formula & symmetry & case & functional & average volume per atom [Å³ per atom] & lab value \\
\hline
Fr2MoAgI6 & Fm-3m & - & optPBE-vdW & 41 & - \\
Cd1 Mg1 Se2 & P$\bar{4}$m2 & - & DFT-PBEsol & 27 & - \\
TaTiN & P31m & - & DFT-r2SCAN & 13 & - \\
Ga2 In2 N3 Sb1 & Pm & - & r2SCAN+SOC & 17 & - \\
Al1 I3 Na2 & Immm & - & SCAN & 35 & - \\
Ba1 F2 Sr1 & R$\bar{3}$m & +1.5% biaxial strain in the (0001) plane & DFT-HSE06 & 29 & - \\
argutite (GeO$_2$) & - & +2% uniaxial strain along [001] & rigid-ion Morse (force field) & 9 & unstrained GeO2 (P42/mnm): volume = 9.23 Å³/atom (diffraction) \\
Pd2 Sc1 Zn2 & C2/m & - & DFT-HSE06 & 16 & - \\